a symmetry test for piezoelectricity gives Cs₃Pb₂F₇ (#62) a maximum energy harvesting figure of merit e31,f²/ε of 0.0 GPa, a dh of 0.0 pC/N, a max. piezoelectric shear coefficient d_shear of 0.0 pC/N and a maximum thickness-shear mode (TSM) coupling k² of 0.0 %.
GGA-PBE predicts that NaAgSn₂Te₃ (#160) has a net magnetization of 0.00 μB per atom.
HSE06 predicts that In₂ZrCl₆ (#225) has a computed bandgap energy of 3.67 eV.
Experimentally, CuGaSeS (I-42d) has a band gap of 2.08 eV (experimental value quoted from Samanta). derived from HSE06 and from r2SCAN's bands fitted to HSE06's (with spin-orbit coupling) predicts that CuGaSeS (#24) has a computed band gap with SOC of 1.72 eV.
r²SCAN gives PdInO2 (R-3m) a mean atomic volume of 14.0 Å^3/atom.
r2SCAN+rVV10 gives tellurium(VI) oxide (TeO₃) (#167) a lowest optic-mode frequency ω_opt,min of 227 cm-1, an ω_max(Γ) with LO–TO splitting of 878 cm-1 and a total width of the hyperbolic bands of 214 cm-1.
Experimentally, NaI (Fm-3m) has a band gap of 5.89 eV. GW (G0W0 from r2SCAN) predicts that NaI (P63/mmc) has a computed bandgap energy of 6.15 eV.
r²SCAN predicts that SrAgBi₂O₆ (#65) has a width of the energy window where the principal components of Re ε differ in sign of 0.00 eV, a C* of 8, a L* value of 45, a colour coordinate a* of -4, a yellowness (b*) of -7 and a lowest principal plasma energy of 2.04 eV.
r2SCAN+D4 gives MoP₂Se₂ (#194) a mass density of 5.03 g cm⁻³ and a signed distance to the hull of all other phases (positive above) of 32 meV per atom.
r2SCAN+rVV10 gives AgSb₂Se₃Br (#11) a net magnetization of 0.00 μB per atom.
r2SCAN+rVV10 predicts that TaMoSe4 (R3m) has an enthalpy of formation of -0.83 eV per atom.
PBEsol, harmonic gives CsYZnTe3 (Cmcm) (element: Cs) a DFT-PBEsol per-axis ⟨u²⟩^(1/2) of Cs at T = 298 K of 0.176 angstrom.